Simulation summary

Formula	Space group	Case	Method	Cell volume per atom [Å3/atom]	measured
cubic SrTiO3	Pm-3m	-	PBE+U	12.5	volume 11.85 Å³/atom (diffraction)
BeZn3S4	P3m1	(11-20)-plane biaxial strain: -2%	PET-OMat-S (machine-learned potential)	18.3	-
RbAgIn2Br8	P-1	at 4 gigapascals	GGA-PBEsol	26.9	-
CdZnGa4O8	F-43m	-	MACE-MPA-0+D3(BJ) (machine-learned potential)	11.1	-
Ga6PAs2Sb3	Pm	-	PET-OMat-S (machine-learned potential)	26.3	-
3C-SiC	F-43m	+3% biaxial strain in the (110) plane	GGA-PBEsol	10.9	unstrained SiC (F-43m): volume 10.35 Å³/atom (diffraction)
ordered Si0.5Ge0.5	Imm2	+1.6% uniaxial strain parallel to [100]	PET-MAD-S 1.6 (machine-learned potential)	21.6	-
ordered RuGe0.25Si0.75	R3	-	vdW-DF-C09	13.4	-
ordered In0.5Ga0.5N	P-4m2	-1% uniaxial strain parallel to [100]	GGA-PBE	13.8	-
La2Cu2Mg	P4/mbm	-	PBE+D3	24.2	volume 24.86 Å³/atom (diffraction)
ordered InP0.5As0.5	Pmm2	-	GFN1-xTB (tight binding)	27.3	-
Cd3Zn3SeTe5	Cm	-	PET-OMat-S (machine-learned potential)	31.8	-
CsAuBr2Cl	Cm	-2% biaxial strain in the (100) plane	GGA-PBEsol	31.2	-
HfCrFe2	P4/mmm	-2.4% uniaxial strain parallel to [001]	GGA-PBE	13.2	-
ordered SnS1.5Se0.5	Pmc21	+1% uniaxial strain parallel to [010]	SevenNet-0+D3(BJ) (machine-learned potential)	23.2	-
Sn2Cu	Fm-3m	-	PET-OMat-S (machine-learned potential)	22.9	-